Calculated properties

With HSE06@PBE, we obtain for the (11-20) surface of YNaOS in P3m1 (4.2 Å film) a conduction band minimum below the vacuum level of 1.95 eV.
With GGA-PBEsol, we obtain for the (11-20) surface of MgGeN2 in R3m (6.4 Å film) a conduction band minimum below the vacuum level of 4.08 eV.
Calculations on a (101̄0) surface slab of trisodium bismuthide (ca. 9 Å thick, outermost sodium exchanged for lithium) with GGA-PBEsol yield a conduction band minimum below the vacuum level of 3.38 eV.
Calculations on the potassium chromium disulfide(112̄0) surface in R3̄m (thickness t = 7.2 Å) with r2SCAN meta-GGA yield a conduction band minimum below the vacuum level of 3.21 eV.
With GGA-PBEsol, we obtain for the (001) surface of TiO2(B) in C2/m (18.8 Å film) a conduction band minimum below the vacuum level of 4.44 eV. When TiO2 (rutile, P42/mnm) is measured, the electron affinity is 3.9 eV (approximate).
With HSE06@PBE, we obtain for the cinnabar-type mercury(II) selenide(101̄0) surface (thickness t = 9.8 Å) a conduction band minimum below the vacuum level of 4.43 eV.
With DFT-LDA, we obtain for a nanosheet of CdI2-type hafnium(IV) selenide (3-layer stack) a conduction band minimum below the vacuum level of 5.37 eV.
With PBE+D2, we obtain for a nanosheet of arsenious sulfide in P1̄ (2-layer stack) a conduction band minimum below the vacuum level of 3.58 eV.
Calculations on a nanosheet of ZrSnS₄ in C2/m (2-layer stack) with PBE+D3(BJ) yield a conduction band minimum below the vacuum level of 6.25 eV.
Calculations on a nanosheet of alpha-tin(II) oxide in P4/nmm (1-layer-thick film) with DFT-LDA yield a conduction band minimum below the vacuum level of 2.47 eV. Experimentally, SnO (P4/nmm) has an electron affinity of 3.8 eV (printed film about 4 nm thick, UPS).
With PBE0@PBE, we obtain for the ordered GaP₀.₈As₀.₂(010) surface in Cm (thickness t = 3.9 Å) a conduction band minimum below the vacuum level of 3.06 eV.
With optB86b-vdW, we obtain for a sheet of BiSbTe3 in R3m (2 layers) (remark: doubtful) a conduction band minimum below the vacuum level of 4.60 eV.
With GGA-PBE, we obtain for the Vac_Ga× defect (site 3 of 3) in a sheet of AlGa₅Se₆ (36-atom host supercell) (remark: doubtful) a conduction band minimum below the vacuum level of 5.71 eV.
With r2SCAN meta-GGA, we obtain for the palladium ditelluride(001) surface in Pa3̄ (thickness t = 6.8 Å) a conduction band minimum below the vacuum level of 4.79 eV.
With GGA-PBE, we obtain for the In₃P₂As(112̄0) surface in P3m1 (thickness t = 4.3 Å) a conduction band minimum below the vacuum level of 3.58 eV.
With GGA-PBEsol, we obtain for the (11-20) surface of InGaNSb in P3m1 (7.8 Å film) a conduction band minimum below the vacuum level of 4.37 eV.
Calculations on a nanosheet of tungsten(IV) sulfide in P6₃/mmc (1-layer-thick film) with PBE+D3(BJ) yield a conduction band minimum below the vacuum level of 3.77 eV. Experiment gives WS2 (R3m) an electron affinity of 3.62 eV (film, 1 layer, inverse photoemission with UPS).
Calculations on the InGaS₃(101̄0) surface in R32 (thickness t = 7.4 Å) with PBE+D4 yield a conduction band minimum below the vacuum level of 5.02 eV.
Calculations on a nanosheet of ZrSn₃S₈ in C2/m (1-layer-thick film) with rev-vdW-DF2 yield a conduction band minimum below the vacuum level of 6.10 eV.
Calculations on the aluminium monoxycarbide(112̄0) surface in P6̄m2 (thickness t = 10.4 Å) with GGA-PBE yield a conduction band minimum below the vacuum level of 2.91 eV.
Calculations on the CuPt-ordered InAs₀.₅Sb₀.₅(112̄0) surface (thickness t = 4.5 Å) with GGA-PBEsol yield a conduction band minimum below the vacuum level of 3.71 eV.
Calculations on a nanosheet of SnSSe with DFT-LDA (remark: doubtful) yield a conduction band minimum below the vacuum level of 5.58 eV.
With GGA-PBE, we obtain for the ordered In₀.₅Ga₀.₅N(112̄0) surface in P3m1 (thickness t = 6.8 Å) a conduction band minimum below the vacuum level of 4.62 eV.
Calculations on a nanosheet of Ge₂SiP₃ in Cm (2-layer stack) with PBE+D3(BJ) yield a conduction band minimum below the vacuum level of 4.13 eV.
Calculations on the InGaAlAs₃(112̄0) surface in P3m1 (thickness t = 6.2 Å) with revPBE yield a conduction band minimum below the vacuum level of 4.35 eV.
Calculations on a sheet of Ge2SSe in P21/m (1 layer) with GGA-PBE yield a conduction band minimum below the vacuum level of 3.32 eV.
Calculations on a nanosheet of diantimony tritelluride in Pnma (2-layer stack) with optB86b-vdW yield a conduction band minimum below the vacuum level of 4.22 eV.
With r2SCAN meta-GGA, we obtain for the BSbO₄(100) surface in I4̄ (thickness t = 9.6 Å) a conduction band minimum below the vacuum level of 3.76 eV.
With r2SCAN meta-GGA, we obtain for the cubic boron monophosphide(110) surface (thickness t = 6.4 Å) a conduction band minimum below the vacuum level of 5.09 eV.
With GGA-PBE, we obtain for the Hf_Ti defect in a sheet of titanium(IV) selenide (1/12 substitution) a conduction band minimum below the vacuum level of 5.33 eV.
Calculations on a nanosheet of Pb₄S₃O with LAK yield a conduction band minimum below the vacuum level of 2.90 eV.
With rSCAN, we obtain for the ilmenite sodium metaantimonate(112̄0) surface in R3̄ (thickness t = 10.7 Å) a conduction band minimum below the vacuum level of 4.74 eV.